First-principles data

Cs4 Na1 Rb1 Sb2 (space group P-6m2, no. 187) was studied in HSE, where its calculated VBM–CBM gap equals 0.62 eV.
sulvanite Cu3NbSe4 was studied in HSE, where its calculated VBM–CBM gap equals 2.20 eV. Measurements on it find a band gap of 2.14 eV (powder, optical absorption).
Within HSE, Sn3(P2O7)2 (space group P21/c) is found to have a calculated VBM–CBM gap of 4.81 eV.
Cl7 In2 Mg2 Rb1 (space group C2/m, no. 12) was studied in HSE, where its calculated VBM–CBM gap equals 4.24 eV.
C7H4N4S (space group P21/c) was studied in r2SCAN+rVV10, where its calculated VBM–CBM gap equals 2.95 eV.
Within HSE, Li3HF2 (space group P3m1) is found to have a calculated VBM–CBM gap of 6.06 eV.
Within HSE, RbGaTe2 (space group I4/mcm) is found to have a calculated VBM–CBM gap of 1.54 eV.
Within HSE, Gd2 Ge2 O7 (space group P-1, no. 2) is found to have a calculated VBM–CBM gap of 5.27 eV.
Bi2 Ir1 Li1 O6 (space group P21/c, no. 14) was studied in HSE, where its calculated VBM–CBM gap equals 1.32 eV.
Hf3Pd2N (space group Cmmm) was studied in r²SCAN, where its calculated VBM–CBM gap equals 0.00 eV.
Within HSE, As2 Hg1 K4 (space group R-3m, no. 166) is found to have a calculated VBM–CBM gap of 1.42 eV.
K2 O8 P2 Rb1 Tb1 (space group P-3m1, no. 164) was studied in HSE (remark: 4f levels left out), where its calculated VBM–CBM gap equals 6.69 eV.